We ran PBE on In5GaAs6 in Pm (+1.5% biaxial strain in the (010) plane) and found that its lattice constant a is 7.599 Å, its lattice constant b is 4.275 Å, its lattice constant c is 10.74 Å, its density is 5.203 g/cm³, its mean distance to the nearest neighbour is 2.632 Å and its shortest distance from Ga to its first shell of neighbours is 2.541 Å. When MnCu6Fe2F18 in P321 is calculated with PBE+U, the lattice constant a is 9.048 Å and the lattice constant c is 4.839 Å. We ran r2SCAN on ZrTi3N4 in Cmmm (+1.6% biaxial strain in the (001) plane) and found that its lattice constant a is 6.232 Å, its lattice constant b is 8.810 Å, its lattice constant c is 3.041 Å, its density is 5.787 g/cm³, its mean distance to the nearest neighbour is 2.159 Å and its shortest distance from Ti to its first shell of neighbours is 2.123 Å. When SnMgS2 in P4mm (at 4 GPa) is calculated with rev-vdW-DF2, the lattice constant a is 4.818 Å, the lattice constant c is 3.705 Å, the density is 3.999 g/cm³, the mean distance to the nearest neighbour is 2.532 Å, the shortest distance from Mg to its first shell of neighbours is 2.454 Å and the longest distance from Mg to its first shell of neighbours is 2.454 Å. We ran PBEsol on TiCrAlC in P3m1 (+1.5% uniaxial strain along [0001]) and found that its lattice constant a is 2.907 Å, its lattice constant c is 26.59 Å, its density is 4.740 g/cm³, its mean distance to the nearest neighbour is 2.180 Å, its shortest distance from Ti to its first shell of neighbours is 2.067 Å and its longest distance from Ti to its first shell of neighbours is 2.072 Å. When KLaRu2O6 in Amm2 is calculated with PBEsol, the lattice constant a is 7.354 Å, the lattice constant b is 3.217 Å, the lattice constant c is 10.14 Å, the density is 6.589 g/cm³, the mean distance to the nearest neighbour is 2.075 Å and the shortest distance from O to its first shell of neighbours is 1.846 Å. We ran PBEsol on MgCdB4H16 in Cmm2 and found that its lattice constant a is 8.194 Å, its lattice constant b is 8.278 Å, its lattice constant c is 5.658 Å, its density is 1.697 g/cm³ and its mean distance to the nearest neighbour is 1.303 Å. When monoclinic LiYO2 in P2_1/c (-1.2% biaxial strain in the (001) plane) is calculated with PBE, the lattice constant a is 6.173 Å, the lattice constant b is 6.057 Å, the lattice constant c is 6.371 Å, the density is 4.082 g/cm³, the mean distance to the nearest neighbour is 1.986 Å and the shortest distance from Li to its first shell of neighbours is 1.892 Å. When LiYO2 (P21/c) is measured, a = 6.116, b = 6.189, c = 6.197 Å (structure determination, on the paper's own axes). When unstrained LiYO2 (phase not stated) is measured, the density is 4.12 g/cm³. We ran PBE on MnNiAl in P6_3/mmc (-1% uniaxial strain along [1-100]) and found that its lattice constant a is 4.108 Å, its lattice constant c is 5.142 Å, its density is 6.172 g/cm³, its mean distance to the nearest neighbour is 2.438 Å, its shortest distance from Ni to its first shell of neighbours is 2.371 Å and its longest distance from Ni to its first shell of neighbours is 2.716 Å. When ordered Sc0.5Al0.5N in P3m1 is calculated with r2SCAN, the lattice constant a is 3.322 Å, the lattice constant c is 5.167 Å, the density is 3.361 g/cm³, the mean distance to the nearest neighbour is 1.939 Å, the shortest distance from Al to its first shell of neighbours is 1.876 Å and the longest distance from Al to its first shell of neighbours is 1.981 Å. When AlGa2N3 in Imm2 (+0.5% biaxial strain in the (001) plane) is calculated with PBEsol, the lattice constant a is 3.170 Å, the lattice constant b is 9.506 Å, the lattice constant c is 4.428 Å, the density is 5.189 g/cm³, the mean distance to the nearest neighbour is 1.912 Å and the shortest distance from Ga to its first shell of neighbours is 1.949 Å. When Ce2ZrO6 in P-3m1 is calculated with PBE, the lattice constant a is 3.801 Å, the lattice constant c is 9.193 Å, the density is 6.750 g/cm³, the mean distance to the nearest neighbour is 2.266 Å, the shortest distance from O to its first shell of neighbours is 2.157 Å and the longest distance from O to its first shell of neighbours is 2.734 Å. We ran LDA on TaNb2C3 in Immm (-2% biaxial strain in the (001) plane) and found that its lattice constant a is 3.065 Å, its lattice constant b is 4.333 Å, its lattice constant c is 9.512 Å, its density is 10.59 g/cm³, its mean distance to the nearest neighbour is 2.167 Å and its shortest distance from Ta to its first shell of neighbours is 2.167 Å. When WO3 in Pm-3m (-3% uniaxial strain along [111]) is calculated with PBE, the lattice constant a is 3.813 Å, the density is 6.950 g/cm³, the mean distance to the nearest neighbour is 1.907 Å, the shortest distance from O to its first shell of neighbours is 1.907 Å, the longest distance from O to its first shell of neighbours is 1.907 Å and the mean transverse strain is 1.108 %. As measured, unstrained WO3 (P21/c) has a density of 7.16 g/cm³ (crystalline, approximate). As measured, unstrained WO3 (Pm-3m) has a = 3.772 Å (powder). When SnGeSi10 in Cm (-2.4% biaxial strain in the (010) plane) is calculated with PBE, the lattice constant a is 20.05 Å, the lattice constant b is 4.000 Å, the lattice constant c is 6.674 Å, the density is 3.108 g/cm³, the mean distance to the nearest neighbour is 2.344 Å and the shortest distance from Sn to its first shell of neighbours is 2.506 Å. When a two-dimensional (2D) nanosheet of HfW2S3Se3 is calculated with PBEsol, the lattice constant a is 3.309 Å, the lattice constant b is 17.28 Å, the mean distance to the nearest neighbour is 2.458 Å, the height between the outermost atoms is 3.507 Å, the shortest distance from W to its first shell of neighbours is 2.359 Å and the longest distance from W to its first shell of neighbours is 2.586 Å. We ran PBE on MnCoPd2 in Pmmm (-1.2% biaxial strain in the (100) plane) and found that its lattice constant a is 2.797 Å, its lattice constant b is 3.677 Å, its lattice constant c is 5.400 Å, its density is 9.768 g/cm³, its mean distance to the nearest neighbour is 2.658 Å and its shortest distance from Mn to its first shell of neighbours is 2.691 Å. When InLiH2F2 in R3m (at 6 GPa) is calculated with PBEsol, the lattice constant a is 3.806 Å, the lattice constant c is 14.23 Å, the density is 4.514 g/cm³, the mean distance to the nearest neighbour is 1.864 Å, the shortest distance from In to its first shell of neighbours is 1.730 Å and the longest distance from In to its first shell of neighbours is 1.730 Å. When RhAuPb4 in I422 (-0.8% uniaxial strain along [110]) is calculated with PBEsol, the lattice constant a is 6.953 Å, the lattice constant c is 5.785 Å, the density is 13.40 g/cm³, the mean distance to the nearest neighbour is 2.954 Å, the shortest distance from Au to its first shell of neighbours is 2.892 Å and the longest distance from Au to its first shell of neighbours is 2.993 Å. We ran PBE+U on Bi2In2Co2O9 in Pbam and found that its lattice constant a is 8.116 Å, its lattice constant b is 8.491 Å and its lattice constant c is 6.131 Å. When Ag2Ga2SeS3 in P1 (-1.2% biaxial strain in the (001) plane) is calculated with PBEsol, the lattice constant a is 6.658 Å, the lattice constant b is 6.718 Å, the lattice constant c is 8.020 Å, the density is 5.133 g/cm³, the mean distance to the nearest neighbour is 2.327 Å and the shortest distance from Ga to its first shell of neighbours is 2.172 Å. When LaPrZn6Si4 in P6/mmm (-2.4% biaxial strain in the (0001) plane) is calculated with PBEsol, the lattice constant a is 5.329 Å, the lattice constant c is 8.225 Å, the density is 6.440 g/cm³, the mean distance to the nearest neighbour is 2.647 Å, the shortest distance from Zn to its first shell of neighbours is 2.556 Å and the longest distance from Zn to its first shell of neighbours is 2.664 Å. We ran PBEsol on ordered NiGe0.5Si0.5 in P2_1 (-1% biaxial strain in the (001) plane) and found that its lattice constant a is 4.540 Å, its lattice constant b is 4.480 Å, its lattice constant c is 4.672 Å, its density is 7.624 g/cm³, its mean distance to the nearest neighbour is 2.353 Å and its shortest distance from Si to its first shell of neighbours is 2.327 Å. When Fe6PtGa in P4/mmm is calculated with PBE, the lattice constant a is 3.724 Å, the lattice constant c is 7.279 Å, the density is 9.868 g/cm³ and the mean distance to the nearest neighbour is 2.585 Å.